Computed values

GaB3N2As2 (Pmm2) by rVV10 → average volume per atom 14.7 Å3/atom
AlIn7As6Sb2 (Pm) by PET-OMat-S (machine-learned potential) → average volume per atom 30.5 Å3/atom
CsSbSe2 (P2/c) by DFT-PBE → average volume per atom 42.2 Å3/atom [observed: CsSbSe2 (P21/c): volume = 35.65 Å³/atom (diffraction)]
Ni2PtPd (R-3m) by EAM (force field) → average volume per atom 12.9 Å3/atom
Al4CuRu (P4/mmm) by DFT-PBEsol → average volume per atom 16.4 Å3/atom
Sr2OS (R-3m) by MACE-MPA-0 (machine-learned potential) → average volume per atom 22.2 Å3/atom
MgCa3F8 (Cmmm), (010) biaxial strain, ε = -3% by PET-MAD-S 1.6+D3(BJ) (machine-learned potential) → average volume per atom 11.9 Å3/atom
Na6AsPO8 (P23), at 7.5 GPa by PET-OMat-S (machine-learned potential) → average volume per atom 12.4 Å3/atom
delafossite ScCuO2 (R-3m) by DFT-PBEsol → average volume per atom 12.6 Å3/atom [observed: volume = 12.75 Å³/atom (diffraction)]
NiSbS4 (P2/m) by DFT-PBEsol → average volume per atom 18.5 Å3/atom
TiCaBaO4 (I4mm) by PBE+U → average volume per atom 14.4 Å3/atom
wurtzite GaN (P63mc), +1% biaxial strain in the (0001) plane by rSCAN → average volume per atom 11.8 Å3/atom [observed: unstrained GaN (P63mc): volume = 11.52 Å³/atom (diffraction)]
AuPtMnCo2Al5 (Pm) by PET-OMat-S (machine-learned potential) → average volume per atom 13.4 Å3/atom
Cs2HgF4 (I4/mmm), at 2 GPa by DFT-PBEsol → average volume per atom 21.0 Å3/atom
ordered PtS0.75Se1.25 (P3m1), P3m1 ordered phase, 38% dissimilar pairs by r2SCAN+D3(BJ) → average volume per atom 20.0 Å3/atom
layered perovskite Sr2MoO4 (I4/mmm) by DFT-PBE → average volume per atom 14.5 Å3/atom